Calculated properties

Crystal	Space group	Case	Theory	Remark	Result	experiment
N1 Ni1 Sr1	P42/mmc	-	r2SCAN, harmonic	-	lowest optical phonon at Γ (negative if imaginary) by r2SCAN 102 cm⁻¹; highest phonon at Γ without the LO shift by r2SCAN 758 cm⁻¹; lowest phonon among the waves that double the cell (negative if imaginary) by r2SCAN 49 cm⁻¹; most imaginary phonon (negative, or 0 if there is none) by r2SCAN 0 cm⁻¹; top of the phonon spectrum by r2SCAN 789 cm⁻¹; mean phonon frequency by r2SCAN 288 cm⁻¹	-
Ni2 Si2 U1	I4/mmm	-	DFT-r2SCAN	-	bulk modulus 147 GPa	-
Al1 Cu1 Hg2 S4	I-42m	-	DFT-r2SCAN	-	shear modulus 22 GPa; Young's modulus 59 GPa	-
Ca1 Cu1 Sn1	P63/mmc	-	DFT-r2SCAN	-	volume 23 Å³ per atom	-
Hf3 O8 Sn1	Immm	-	r2SCAN+rVV10	-	volume 12 Å³ per atom	-
Al3 Cr1 O6	R3	-	Boltzmann equation in r2SCAN+U	without scattering by spins	ratio of the best direction's lattice thermal conductivity to the worst's at 300 K by the Boltzmann equation in r2SCAN+U 1.05; lattice thermal conductivity in r2SCAN+U at 300 K in the worst direction 28.6 W/(m K); mean lattice thermal conductivity at 300 K by the Boltzmann equation in r2SCAN+U 28.99 W/(m K)	-
Ag1 F5 Mg2	Cmcm	-	DFT-HSE06	-	calculated band gap 4.3 eV	-
Ge1 Sc2 Te1	R-3m	-	Eliashberg theory (on r2SCAN's linear response, with PBEsol's spin-orbit correction)	-	Sommerfeld coefficient γ in r2SCAN, with any correction for spin-orbit coupling 1.35 mJ/(mol K²); superconducting temperature by anisotropic Eliashberg theory in r2SCAN, with any correction for spin-orbit coupling 0.0 K; electron-phonon coupling λ 0.10; superconducting temperature by isotropic Eliashberg theory 0.0 K; product of λ and the phonons' mean square energy in r2SCAN, with any correction for spin-orbit coupling 56 meV²; logarithmic mean energy of the phonons that couple in r2SCAN, with any correction for spin-orbit coupling 19.6 meV	-
ZnInGeAs3	Cm	-	DFT-r2SCAN	-	bulk modulus 64 GPa	-
B1 Gd3 O9 W1	P63	-	DFT-r2SCAN	-	energy of formation -3.3 eV per atom	-
Eu2 H6 Rh1	Fm-3m	(110) surface	DFT-r2SCAN	-	surface energy 0.7 J/m²	-
Ba1 O5 Zr2	C2/m	-	DFT-r2SCAN	-	lattice thermal conductivity along a at 300 K by the Boltzmann equation in r2SCAN 1.35 W/(m K); lattice thermal conductivity along b at 300 K by the Boltzmann equation in r2SCAN 2.36 W/(m K); lattice thermal conductivity along c at 300 K by the Boltzmann equation in r2SCAN 1.67 W/(m K); free path beyond which half of the heat is carried at 300 K by the Boltzmann equation in r2SCAN 2.4 nm; mean lattice thermal conductivity with one isotope of each element at 300 K by the Boltzmann equation in r2SCAN 1.78 W/(m K); share of the heat-carrying phonons' scattering that is by four-phonon collisions at 300 K by the Boltzmann equation in r2SCAN 17.0 %	-
Ca3 O7 Ti2	Cmc21	-	derived from AMSET without the carriers' screening of phonons (r2SCAN's bands fitted to HSE06's, with spin-orbit coupling), and from the phonons' Boltzmann equation (r2SCAN)	-	peak figure of merit with holes at 900 K for the lattice scaled from 300 K 0.0934	-
Cd2 O4 Si1	Pnma	-	DFT-HSE06	-	calculated band gap 3.4 eV	-
B2 Cr1 Ga1 O6	R-3	-	r2SCAN+U	-	density 4.61 g/cm³; energy above competing phases 0 meV/atom	-
Cu2BeGeS4	I-42m	-	DFT-r2SCAN	-	lattice thermal conductivity in its best direction at 300 K by the Boltzmann equation in r2SCAN 9.55 W/(m K)	-
Ba1 Ga4 O7	C2/c	-	DFT-HSE06	-	calculated band gap 4.2 eV	-
La3 O1 Sb1	Pm-3m	-	r2SCAN+rVV10	-	volume 25 Å³ per atom	-
Li1 O2 Rb1 Zn1	I-4m2	-	DD-r2SCANH with spin-orbit coupling	-	excess of the least direct gap over the band gap by DD-r2SCANH 0.09 eV	-
K3 Sn1 Te3	P21/c	-	r2SCAN+rVV10	-	volume 40 Å³ per atom	volume 40.08 Å³/atom (diffraction)
Ru5 Sc4 Ta1	R-3m	spin-orbit: if heavy	Ziman's formula (on r2SCAN's electron-phonon coupling, with PBEsol's spin-orbit correction)	-	rise of the phonon-limited resistivity with temperature at 300 K in r2SCAN, with any correction for spin-orbit coupling 0.371 % per K	-
Hf1 O6 Pr1 Sb1	P312	-	DFT-HSE06	4f levels left out	calculated least direct gap 5.33 eV; calculated band gap with spin-orbit coupling 5.17 eV	-
N2 V3	Pmn21	-	DFT-r2SCAN	-	volume 10 Å³ per atom	-
Ba1 P2 Rh5	Immm	-	DFT-r2SCAN	-	volume 16 Å³ per atom	-